We ran DFT (r2SCAN) on SrCuGe [P6₃/mmc] and found that its second-largest principal plasma energy ħω_p as a fraction of the largest is 1. We ran hybrid DFT (HSE06) on GeSbAsO₆ [P312] and found that its theoretical minimum direct band gap is 3.27 eV, its D_calc is 5.90 g/cm³ and its energy relative to competing phases is 87 meV/atom. When TiVW₄ [P4/mmm] is calculated with DFT (r2SCAN), the magnetic moment per atom is 0.00 μB per atom. When PrRhAl₄Si₂ [P4/mmm] is calculated with r²SCAN+rVV10 (remark: 4f moments left out), the magnetic moment per atom is 0.00 μB per atom. We ran PBEsol, harmonic on YGeB [I4₁md] (element: Ge) and found that its PBEsol frequency of the lowest zone-center optical mode (imaginary given as negative) is 128 1/cm, its PBEsol maximum zone-center phonon frequency without the nonanalytic term is 595 1/cm, its PBEsol frequency of the softest cell-doubling mode (negative values denote imaginary modes) is 77 1/cm, its PBEsol minimum phonon frequency ω_min (negative if imaginary, otherwise set to 0) is 0 1/cm, its PBEsol highest phonon frequency ω_max is 595 1/cm and its average phonon wavenumber in GGA-PBEsol is 274 1/cm. When Rb₂Au₃Tl [Pmma] is calculated with r²SCAN+rVV10, from the optical spectrum, the ħω_p (Drude) is 1.89 eV. We ran r²SCAN+rVV10 on Mn₂ZnAs₂ [C2/m] and found that its highest hole effective mass in any crystal direction is 2.11 mₑ, its vertical energy spacing from the valence band edge to the next band below is 0.47 eV, its closest approach in energy of the next band to the lowest conduction band in the vicinity of the CBM is 0.76 eV and its smallest energy separation to the next band among states near the valence band maximum is 0.14 eV. We ran r²SCAN+rVV10 on Y₃Ge₃H₂ [Cmcm] and found that its max. eigenvalue of the ωp tensor is 3.64 eV and its ħω_p,max − ħω_p,min is 2.27 eV. We ran harmonic phonons (r²SCAN, with PBE+U's Born charges) on NiF₃ [R3̄] and found that its r2SCAN frequency of the lowest optical mode at Γ (negative values denote imaginary frequencies) is 170 1/cm, its ω_max(Γ) (r2SCAN, no LO-TO splitting) is 605 1/cm, its lowest cell-doubling phonon frequency (r2SCAN, negative if imaginary) is 105 1/cm, its r²SCAN minimum phonon frequency (negative if imaginary, otherwise set to 0) is 0 1/cm, its maximum phonon frequency (r2SCAN) is 652 1/cm and its centre of gravity of the r²SCAN vibrational density of states is 333 1/cm. We ran DFT (r2SCAN) on CaMg2N2 [P-3m1] and found that its theoretical Kane parameter Ep for the transition across the lowest direct bandgap is 4.04 eV. When NaB₅C [Pnma] is calculated with r²SCAN+rVV10, the theoretical Kane parameter Ep for the transition across the lowest direct bandgap is 0.19 eV. We ran r²SCAN+rVV10 with independent particles and r²SCAN+rVV10's gap, where absorption reaches 1 per μm on CsGeI₃ [Pmn2₁] (remark: by direct transitions alone, 0.11 eV above the indirect gap) and found that its photon energy at which the absorption coefficient reaches 1 μm⁻¹ is 1.00 eV. When CaO [P6₃/mmc] is calculated with r²SCAN+rVV10, the formation energy from the elements is -3.22 eV/atom. Measurements on CaO (NaCl type, Fm-3m) find a formation enthalpy of -635.5 kJ/mol. When Pd2InAl [Fm-3m] (wavelength: 633, thickness: 10) is calculated with PBEsol, from the optical spectrum, the ħω_p (Drude) is 8.05 eV. We ran hybrid DFT (HSE06) on Rb₂HfF₆ [P3̄m1] and found that its theoretical minimum direct band gap is 9.66 eV. When Li₂SrHg [Fm3̄m] is calculated with r²SCAN, for the best-conducting or the mean polarisation, the lowest plasmon excitation energy (polarization-averaged or polarized along the best-conducting direction) is 8.21 eV. When LuBeF₅ [Pnma] is calculated with DFT (r2SCAN) (remark: without LO-TO splitting), the top zone-centre optical mode is 950 1/cm. We ran r²SCAN+rVV10 on Rb₂LiYCl₆ [Fm3̄m] and found that its magnetic moment per atom is 0.00 μB per atom. We ran hybrid DFT (HSE06) on monoclinic AlNbO₄ and found that its theoretical minimum direct band gap is 4.91 eV. When ThOF [F-43m] is calculated with r²SCAN+rVV10, the mean atomic volume is 15.2 Å³/atom. We ran r²SCAN+rVV10 on RbB2F7 [C2] and found that its theoretical band gap is 9.07 eV. We ran DFT (r2SCAN) on Nd₁₄Ti₁₅O₃₉S₁₂ [C2] and found that its D_calc is 5.12 g/cm³ and its energy relative to competing phases is 25 meV/atom. We ran DFT-PBEsol on Rb₂(NO₃)Cl [R3m] and found that its mean atomic volume is 23.9 Å³/atom. We ran r²SCAN+rVV10 on YHBr [R3̄m] and found that its theoretical band gap is 0.00 eV. When Zn₂P₂Se₆ [C2/m] is calculated with r²SCAN+rVV10, the effective mass of electrons is 0.21 mₑ. We ran r²SCAN+U on Bi₂NiTiO₆ [R3] and found that its mean atomic volume is 12.5 Å³/atom. We ran r²SCAN+rVV10 on Sr2Hg [I4/mmm] and found that its formation energy from the elements is -0.42 eV/atom. We ran hybrid DFT (HSE06) on BiSCl [Pnma] and found that its theoretical band gap is 2.74 eV. Experiment gives BiSCl (Pnma) a band gap of 1.89 eV (experimental value quoted from Springer Materials). We ran r²SCAN+rVV10 on KInO [C2/m] and found that its D_calc is 4.23 g/cm³, its energy relative to competing phases is 44 meV/atom and its crystal binding energy relative to isolated atoms is 3.43 eV/atom. We ran DFT (r2SCAN) on K₂AuOH [P2₁/m] and found that its D_calc is 4.20 g/cm³, its energy relative to competing phases is 30 meV/atom and its crystal binding energy relative to isolated atoms is 3.03 eV/atom. When Tl₅Se₂Cl [I4/mcm] is calculated with r²SCAN+rVV10, the mean atomic volume is 29.1 Å³/atom. When CaMgCd [Pnma] is calculated with DFT (r2SCAN), the energy width of the hyperbolic regime is 0.00 eV, the chroma in the L*a*b* color space is 6, the lightness L* is 91, the a* is -1, the b* (yellowness/blueness) is 6 and the smallest principal plasma frequency ħω_p is 3.92 eV.